| Formula | Space group | Functional | Theoretical bandgap [eV] | experimental value |
|---|---|---|---|---|
| Ruddlesden–Popper Li2SrTa2O7 | No. 139 | HSE06 hybrid DFT | 3.69 | band gap = 3.9 eV (powder, diffuse reflectance) |
| Li3CuMn2S4 | No. 121 | DFT (PBE) | 1.83 | - |
| KGaF3 | P-3m1 | r2SCAN+rVV10 | 5.41 | - |
| Na2Fe2O5 | No. 55 | r2SCAN+U | 0.00 | - |
| Ba2MnF6 | No. 139 | HSE06 hybrid DFT | 5.04 | - |
| brucite Mg(OH)2 | P-3m1 | HSE06 hybrid DFT | 6.28 | - |
| LiTiCu2 | No. 225 | r2SCAN meta-GGA | 0.00 | - |
| CsCaCl3 | R-3c | GW (G0W0@r2SCAN) | 8.59 | - |
| Lu3O4I | No. 123 | HSE06 hybrid DFT | 2.73 | - |
| MnFe2O4 (Mn ferrite) | No. 74 | r2SCAN+U | 0.50 | MnFe2O4 (Fd-3m): band gap = 1.5 eV (nanostructure, 6 nm, diffuse reflectance) |
| Hf2S (dihafnium sulfide) | No. 194 | HSE06+D3 | 0.00 | - |
| Ca2Ge2ICl5 | No. 164 | HSE06 hybrid DFT | 0.00 | - |
| MgTi2S4 | R3m | r2SCAN+rVV10 | 0.00 | - |
| thiogallate-type cadmium thioaluminate | - | r2SCANh | 3.98 | band gap = 4.2 eV (tetragonal, approximate) |
| Ca3La2Ge3 | No. 193 | r2SCAN meta-GGA | 0.00 | - |
| CeSi2 | I41/amd | r2SCAN meta-GGA | 0.00 | band gap = 0 eV (ThSi2 type, a metal, no gap) |
| GdCrO3 (gadolinium chromite) | No. 62 | PBE+U | 2.09 | optical gap = 3.21 eV (from a Tauc plot for a direct gap, at an unstated temperature, by diffuse reflectance, on a powder) |
| NaLiSnTe2 | No. 129 | HSEsol | 0.97 | - |
| MgGe(BO3)2 | No. 163 | HSE06 hybrid DFT | 5.97 | - |
| Rb2NiPdF6 | Fm-3m | DFT (PBE) | 0.56 | - |
| tetragonal CsPb2Br5 | No. 140 | r2SCANh | 4.01 | optical gap = 3.54 eV (tetragonal layered, powder, solid-state electronic absorption) |
| Na2PbI4 | No. 12 | HSE06 hybrid DFT | 3.41 | - |
| CaTh2Br6 | No. 12 | HSE06 hybrid DFT | 0.00 | - |
| Co2IBr5 | Fdd2 | G0W0 with spin-orbit coupling | 1.71 | - |